First-principles data

| formula | space group | system | theory | remark | atomic volume [Å³ per atom] | experimental value |
|---|---|---|---|---|---|---|
| LiAuCl2 | Amm2 | - | revPBE | - | 23 | - |
| orthorhombic Sr<sub>2</sub>ZnBi<sub>2</sub> | Ibam | - | PBE+D3(BJ) | - | 33 | - |
| sylvanite (AuAgTe<sub>4</sub>) | - | -1.5% biaxial strain in the (100) plane | PET-MAD-S 1.6 (machine-learned potential) | - | 29 | unstrained AuAgTe4 (P2/c): volume 27.81 Å³/atom (diffraction) |
| NbWRu2O8 | P2/m | -0.8% biaxial strain in the (100) plane | PET-OMat-S (machine-learned potential) | doubtful: it relaxed to a cell whose proportions differ from the given one's by over 8% | 11 | - |
| PtNiGeSi | P21 | -0.75% uniaxial strain along [100] | PET-OMat-S (machine-learned potential) | - | 14 | - |
| cubic VZr | Pm-3m | - | CHGNet 0.3.0 (machine-learned potential) | not the ground state | 18 | - |
| tetragonal Cs<sub>2</sub>LiInCl<sub>6</sub> | P4/mmm | +2.4% uniaxial strain along [110] | PET-MAD-S 1.6+D3(BJ) (machine-learned potential) | - | 28 | unstrained Cs2LiInCl6 (R-3m): volume 28.02 Å³/atom (diffraction) |
| orthorhombic Ta<sub>3</sub>VC<sub>4</sub> | Cmmm | - | SevenNet-0 (machine-learned potential) | - | 11 | - |
| trigonal HfSiGe<sub>2</sub> | P3m1 | - | GGA-PBE | - | 26 | - |
| monoclinic LaSVO<sub>6</sub> | C2/c | - | PBE+U | - | 12 | - |
| orthorhombic ordered PdGe<sub>0.5</sub>Si<sub>0.5</sub> | Pmma | - | optB88-vdW | - | 16 | - |
| hexagonal VMoS<sub>2</sub>Se<sub>2</sub> | P-6m2 | at 4.5 GPa | DFT-LDA | - | 17 | - |
| Mn3Co2NiPb6 | Cmmm | - | GGA-PBEsol | - | 19 | - |
| tetragonal CdTiO<sub>2</sub>Te | P4/mmm | - | MACE-MPA-0 (machine-learned potential) | - | 18 | - |
| NaCrSe2 | R-3m | +1% biaxial strain in the (0001) plane | DFT-LDA | - | 20 | unstrained NaCrSe2 (R-3m): volume 20.34 Å³/atom (4 K, diffraction) |
| orthorhombic Y<sub>3</sub>Ru | Pnma | -2% biaxial strain in the (001) plane | GGA-PBEsol | - | 25 | - |